First-principles data

| crystal | space group | system | experiment | method | remark | result |
|---|---|---|---|---|---|---|
| Co$_8$Pt | I4/mmm, tetragonal | +1% [110] uniaxial strain | - | PBEsol | - | density of states within about 0.2 eV of the Fermi level 1.085 states/eV per atom; spin polarisation near the Fermi level -66.46 %; largest spin moment on one atom 1.663 μB; energy relative to the unstrained cell 0.643 meV/atom; uniaxial stress, positive in tension 1.949 GPa |
| Hg4SnSe5 | R-3m | - | - | WC | doubtful | density of states within about 0.2 eV of the Fermi level 0.260 states/eV per atom |
| CaMn$_2$P$_2$ | I4/mmm, tetragonal | (001) biaxial strain, ε = -1% | unstrained CaMn2P2 (P-3m1): ordered moment = 4.2 μB (single crystal, for Mn, 6 K, single-crystal neutron diffraction) | LDA | - | density of states within about 0.2 eV of the Fermi level 0.778 states/eV per atom; spin polarisation near the Fermi level -28.49 %; largest spin moment on one atom 0.951 μB |
| Ag$_9$Cu | C2/m, monoclinic | at 4 GPa | - | PBEsol | - | density of states within about 0.2 eV of the Fermi level 0.245 states/eV per atom |
| ordered Al$_2$In$_{0.5}$Ga$_{0.5}$N | P$\bar{6}$m2, hexagonal | - | - | HSE06 | - | density of states within about 0.2 eV of the Fermi level 0.190 states/eV per atom |
| YNi$_2$Sb | P6$_3$/mmc, hexagonal | - | - | PBEsol | - | density of states within about 0.2 eV of the Fermi level 0.726 states/eV per atom |
| YRh$_2$Al$_2$ | I4/mmm, tetragonal | - | - | mBEEF | - | density of states within about 0.2 eV of the Fermi level 0.490 states/eV per atom |
| WTi4C5 | R3m | - | - | PBEsol | - | density of states within about 0.2 eV of the Fermi level 0.097 states/eV per atom |
| CaAuAs | P4/nmm, tetragonal | - | - | r²SCAN+D3(BJ) | - | density of states within about 0.2 eV of the Fermi level 0.071 states/eV per atom |
| MnCoZn$_2$ | I4/mmm, tetragonal | at 3 GPa | - | LDA | - | density of states within about 0.2 eV of the Fermi level 0.568 states/eV per atom; mean Fermi velocity 4.243 10⁵ m/s; spin polarisation near the Fermi level -31.67 %; largest spin moment on one atom 3.081 μB |
| Nb$_3$SeS | Cmcm, orthorhombic | - | - | rev-vdW-DF2 | doubtful | density of states within about 0.2 eV of the Fermi level 0.481 states/eV per atom |
| Ge3S4Te2 | P3m1 | - | - | PBEsol+D3 | - | density of states within about 0.2 eV of the Fermi level 0.484 states/eV per atom |
| TiVGe$_2$ | Pmm2, orthorhombic | (100) biaxial strain, ε = +1.5% | - | LAK | - | density of states within about 0.2 eV of the Fermi level 0.578 states/eV per atom; mean Fermi velocity 4.695 10⁵ m/s |
| MgZrPd2 | P63/mmc | - | - | r²SCAN+SOC | - | density of states within about 0.2 eV of the Fermi level 0.607 states/eV per atom |
| SnHg$_2$STe$_2$ | P$\bar{3}$m1, trigonal | - | - | HSE06 | - | density of states within about 0.2 eV of the Fermi level 0.231 states/eV per atom |
| MgHg2SSe2 | P3m1 | - | - | r²SCAN+rVV10 | - | density of states within about 0.2 eV of the Fermi level 0.339 states/eV per atom |
| Y$_2$CoNi | P4/mmm, tetragonal | - | - | r²SCAN+SOC | - | density of states within about 0.2 eV of the Fermi level 0.508 states/eV per atom; largest spin moment on one atom 1.441 μB; largest orbital moment on one atom, in size 0.050 μB |
| VSn$_2$Se$_6$ | P$\bar{3}$1m, trigonal | - | - | LDA (VWN) | not the ground state; doubtful | density of states within about 0.2 eV of the Fermi level 0.500 states/eV per atom |
| Pb$_4$HgS$_3$Se$_2$ | I4mm, tetragonal | - | - | r²SCAN | - | density of states within about 0.2 eV of the Fermi level 0.049 states/eV per atom |
| LaPbBi$_2$ | P4/mmm, tetragonal | - | - | LDA | doubtful | density of states within about 0.2 eV of the Fermi level 0.591 states/eV per atom; mean Fermi velocity 6.971 10⁵ m/s |
| Hf$_3$PdCoPtAl$_3$ | P$\bar{6}$, hexagonal | - | - | BEEF-vdW | - | density of states within about 0.2 eV of the Fermi level 0.470 states/eV per atom |
| Pd$_2$Te$_3$ | R$\bar{3}$, rhombohedral | - | - | MS-PBEl | - | density of states within about 0.2 eV of the Fermi level 0.474 states/eV per atom |
| Y$_2$CoPd$_3$ | R$\bar{3}$m, rhombohedral | - | - | TASK | - | density of states within about 0.2 eV of the Fermi level 0.515 states/eV per atom; spin polarisation near the Fermi level -37.04 %; largest spin moment on one atom 1.886 μB |
| RuCo2NiIrAl5 | Amm2 | - | - | LDA | - | density of states within about 0.2 eV of the Fermi level 0.402 states/eV per atom; largest spin moment on one atom 0.000 μB |
| Cu5SnPb | P4/mmm | - | - | rSCAN | - | density of states within about 0.2 eV of the Fermi level 0.300 states/eV per atom |
| SrNbPSe$_2$ | P4/mmm, tetragonal | - | - | r²SCAN | doubtful | density of states within about 0.2 eV of the Fermi level 0.364 states/eV per atom |
| YIrSi$_3$ | I4mm, tetragonal | - | - | r²SCAN | - | density of states within about 0.2 eV of the Fermi level 0.258 states/eV per atom |
| RhSi$_2$ | Fm$\bar{3}$m, cubic | keeping the RhGe$_2$ lattice | - | rMS-RPBEl | - | density of states within about 0.2 eV of the Fermi level 0.373 states/eV per atom; mean Fermi velocity 7.568 10⁵ m/s |
| Ce$_3$Ni$_2$B$_2$N$_3$ | I4/mmm, tetragonal | - | - | PBEsol | - | density of states within about 0.2 eV of the Fermi level 1.065 states/eV per atom |
| Co$_2$Au$_2$GaSb | P$\bar{6}$m2, hexagonal | - | - | LDA | - | density of states within about 0.2 eV of the Fermi level 0.780 states/eV per atom |
| MoVGaC | P$\bar{3}$m1, trigonal | - | - | HSE06 | - | density of states within about 0.2 eV of the Fermi level 0.316 states/eV per atom |
| K$_2$Pd | P6/mmm, hexagonal | - | - | LAK | - | density of states within about 0.2 eV of the Fermi level 0.361 states/eV per atom; mean Fermi velocity 6.458 10⁵ m/s |